First-principles data

formula	space group	system	method	remark	result	expt.
Pt2Ge	P63/mmc	at 15 GPa	PBEsol	-	volume 14.2 Å³ per atom	-
Na<sub>2</sub>PtO<sub>3</sub>	Fddd	-3% (001) biaxial strain, out-of-plane dimension fixed	WC	-	mean electron mass 1.81 electron masses	-
Ga<sub>4</sub>AlP<sub>5</sub>	I-4	in the unit cell of Ga<sub>4</sub>AlAs<sub>5</sub>	HSE06@PBE	-	theoretical band gap 1.94 eV	-
GaVO<sub>4</sub> (gallium orthovanadate)	Cmmm	-	LAK	doubtful: it includes the strain energy of another functional's geometry	energy of formation -2.34 eV per atom	-
Ga<sub>2</sub>Al<sub>3</sub>BN<sub>6</sub>	P3m1	-	PBE	-	theoretical smallest direct gap 2.769 eV	-
SnPbSi<sub>2</sub>O<sub>8</sub>	Imm2	-	MACE-MPA-0 (machine-learned potential)	without LO-TO splitting	top optical phonon 789 cm⁻¹	-
Fe<sub>2</sub>Pt<sub>2</sub>Co<sub>3</sub>	I4/mmm	-	PBE	-	density of states within about 0.2 eV of the Fermi level 1.072 states/eV per atom; spin polarisation near the Fermi level -68.07 %; largest spin moment on one atom 2.763 μB	-
Y<sub>2</sub>Se<sub>3</sub> (diyttrium triselenide)	-	two-dimensional crystal	PBE	-	electron affinity 4.56 eV	-
SrNbO<sub>2</sub>S	P4/mmm	-	MACE-MPA-0 (machine-learned potential)	-	energy of formation -2.33 eV per atom	-
D019 Ti<sub>3</sub>Ga	P6<sub>3</sub>/mmc	+1.5% [11-20] uniaxial strain	PBEsol	-	lowest optical phonon at the zone centre (negative if imaginary) 130.6 cm⁻¹	-
ZnCdSn2O6	Cm	-0.75% uniaxial strain along [001]	PBE	doubtful	hole mass (harmonic mean over directions) 1.986 m_e	-
CaMgCl<sub>4</sub>	P4/mmm	-	PBE	-	mean electron mass 0.43 electron masses	-
zinc-blende tin monocarbide	F-43m	-	PBEsol	-	bulk modulus 135 GPa	-
Ni3ZnO4	Pm-3n	-	PBE	-	density 6.604 g/cm³; mean distance to the nearest neighbour 1.947 Å; lattice constant a 5.356 Å; mean distance from the Ni site to its 4 nearest neighbours 1.894 Å	-
LuYAl₂O₆	Fm3̄m	-	HSE06@PBE	-	theoretical band gap 4.81 eV	-
TiIrBr<sub>6</sub>	C2	-	PET-OMat-S+D3(BJ) (machine-learned potential)	-	volume 26.6 Å³ per atom	-
Rh (elemental rhodium)	-	-	r2SCAN	-	density of states within about 0.2 eV of the Fermi level 1.331 states/eV per atom; mean Fermi velocity 6.057 10⁵ m/s	-
CdAgCu	Imma	+2% biaxial strain in the (010) plane, other dimensions held	PBEsol	-	mean distance to the nearest neighbour 2.705 Å; shortest distance from Cd to its first shell of neighbours 2.969 Å; longest distance from Cd to its first shell of neighbours 3.256 Å	-
B2NP	P-4m2	-	PBE	-	hole mass (harmonic mean over directions) 0.276 m_e; shear modulus (Hill average) 210.6 GPa; Young's modulus (Hill average) 479.4 GPa; elastic constant C11 497.3 GPa; elastic constant C12 36.19 GPa	-
TaZr<sub>2</sub>GeO<sub>8</sub>	P-4m2	-	PBEsol	-	density 7.196 g/cm³; mean distance to the nearest neighbour 2.007 Å; lattice constant a 3.531 Å; lattice constant c 10.44 Å; mean distance from the Ta site to its 4 nearest neighbours 1.990 Å	-
Hf<sub>5</sub>N<sub>5</sub>O<sub>2</sub>	C2/m	under biaxial strain of -0.8% in the (001) plane	PBE	-	density of states within about 0.4 eV of the Fermi level 0.106 states/eV per atom; energy relative to the unstrained cell 2.597 meV/atom; mean in-plane stress, positive in tension -4.331 GPa	-
mohite (dicopper tin trisulfide)	-	-3.6% [010] uniaxial strain	PBEsol	-	volume 19.3 Å³ per atom	unstrained Cu2SnS3 (Cc): volume 20.11 Å³/atom (diffraction)
In<sub>2</sub>GeS	R3m	-	PBE	-	density of states within about 0.2 eV of the Fermi level 0.224 states/eV per atom; mean Fermi velocity 3.739 10⁵ m/s	-
MgF2	Pa-3	-	PBE	-	lowest optical phonon at the zone centre (negative if imaginary) 127.8 cm⁻¹; mean electronic relative permittivity 2.075	MgF2 (rutile, P42/mnm): electronic permittivity 1.91
Na<sub>3</sub>Tl<sub>3</sub>CoO<sub>4</sub>	P6<sub>3</sub>mc	-	PBE+U	-	lattice constant a 7.955 Å; lattice constant c 7.068 Å	-
HfTi<sub>3</sub>O<sub>8</sub>	C222	-	PBEsol	-	longest distance from Ti to its first shell of neighbours 2.054 Å	-
GaAs	P4/mmm	-	SCAN	doubtful	density of states within about 0.2 eV of the Fermi level 0.440 states/eV per atom; mean Fermi velocity 10.21 10⁵ m/s	-
rock-salt vanadium(IV) carbide	Fm-3m	-	GFN1-xTB (tight binding)	without LO-TO splitting	top optical phonon 429 cm⁻¹	-
SiSSe	P3m1	in the unit cell of GeSSe	PET-OMat-S+D3(BJ) (machine-learned potential)	-	elastic constant C44 9.05 GPa	-
AlCoNi	I4mm	-	PBEsol	-	density 7.184 g/cm³; mean distance to the nearest neighbour 2.433 Å; lattice constant a 2.760 Å; mean distance from the Al site to its 12 nearest neighbours 2.543 Å	-
InAl<sub>2</sub>Sb<sub>3</sub>	P3m1	-	PBEsol	-	transverse speed of sound in a polycrystal 2.327 km/s; elastic Debye temperature 245.7 K	-
tetragonal strontium zirconium trioxide	I4/mcm	-	PET-OMat-S (machine-learned potential)	-	volume 14.2 Å³ per atom	SrZrO3 (Pnma): volume 13.79 Å³/atom (diffraction)